At the r2SCAN+rVV10 level, K2TlTe6 (space group Imm2, #44) shows a formation energy per atom of -0.49 eV/atom.
At the r2SCAN+rVV10 level, BaRh2Ga2 (space group I4/mmm, #139) shows a formation energy per atom of -0.70 eV/atom.
At the r2SCAN level, LiRu2B2 (space group I4_1/amd, #141) shows a formation energy per atom of -0.23 eV/atom.
At the r2SCAN level, AgCa2YS4 (space group P2/m) shows a formation energy per atom of -1.97 eV/atom.
In experiments on ScN (Fm-3m), the formation enthalpy is -75 kcal/mol (298 K). According to r2SCAN+rVV10, rocksalt ScN has a formation energy per atom of -2.26 eV/atom.
According to r2SCAN+rVV10, Li2CrCl6 (space group P-31m, #162) has a formation energy per atom of -1.57 eV/atom.
At the optB86b-vdW level, TlGeIBr2 (space group Cm, #8) shows a formation energy per atom of -0.57 eV/atom.
According to PBEsol, BiGaO3 (space group Cm, #8) has a formation energy per atom of -1.59 eV/atom.
According to r2SCAN, BaGa2PH2 (space group C2/m, #12) has a formation energy per atom of -0.52 eV/atom.
At the r2SCAN level, HoPd2Ge (space group Pnma, #62) shows a formation energy per atom of -0.95 eV/atom.
At the r2SCAN level, RbZnAlP2 (space group Pnma) shows a formation energy per atom of -0.58 eV/atom.
At the r2SCAN level, ZrRuSb (space group P6_3mc, #186) shows a formation energy per atom of -0.61 eV/atom.
At the r2SCAN level, Nb2MoB (space group Cmcm) shows a formation energy per atom of -0.45 eV/atom.
At the r2SCAN level, NaSnCl3 (space group R-3, #148) shows a formation energy per atom of -1.49 eV/atom.
At the HSE06+D3 level, GaTeCl (space group P3m1, #156) shows a formation energy per atom of -0.80 eV/atom.
At the r2SCAN level, Li3Pt2Sb2 (space group R-3m, #166) (nonmagnetic calculation) shows a formation energy per atom of -0.71 eV/atom.
Measurements on ZnTe (F-43m) find a formation enthalpy of -119.2 kJ/mol (experimental value from handbooks). According to HSE06, hexagonal ZnTe (space group P6_3mc, #186) has a formation energy per atom of -0.61 eV/atom.
Experiment gives YN (fcc, Fm-3m) a formation enthalpy of -71.5 kcal/mol, or -1.55 eV/atom (298 K). At the r2SCAN level, YN (space group P6_3/mmc, #194) (nonmagnetic calculation) shows a formation energy per atom of -1.85 eV/atom.
At the r2SCAN level, YAu2Si2 (space group I4/mmm, #139) shows a formation energy per atom of -0.59 eV/atom.
According to r2SCAN+rVV10, CdSnAsP (space group I212121) has a formation energy per atom of -0.17 eV/atom.
At the PBE level, Ta5Mo2Re (space group P4/mmm, #123) shows a formation energy per atom of -0.21 eV/atom.
According to r2SCAN+rVV10, KSn4(PO4)3 (space group F-43c, #219) has a formation energy per atom of -2.12 eV/atom.
According to r2SCAN, LiZr2N3 (space group C2/m, #12) has a formation energy per atom of -1.66 eV/atom.
According to PBEsol, CaHo3Ni4B16 (space group I4mm, #107) has a formation energy per atom of -0.57 eV/atom.
According to r2SCAN+rVV10, YCuSb2 (space group P4/nmm) has a formation energy per atom of -0.72 eV/atom.
According to r2SCAN, BaMgPb (space group P4/nmm) has a formation energy per atom of -0.65 eV/atom.
At the r2SCAN+rVV10 level, RbYO2 (space group P6_3/mmc, #194) shows a formation energy per atom of -3.02 eV/atom.
At the r2SCAN level, LiMgRhPd (space group P3m1) shows a formation energy per atom of -0.31 eV/atom.
At the r2SCAN+rVV10 level, Ca3Cu2Be2As4 (space group P-3m1) shows a formation energy per atom of -0.84 eV/atom.
At the r2SCAN level, KScH2O (space group P4/mmm, #123) shows a formation energy per atom of -1.43 eV/atom.
According to r2SCAN, ZrTc2 (space group I4_1/amd, #141) has a formation energy per atom of -0.33 eV/atom.
At the r2SCAN level, Ca3Pt4In4 (space group I-43m, #217) shows a formation energy per atom of -0.72 eV/atom.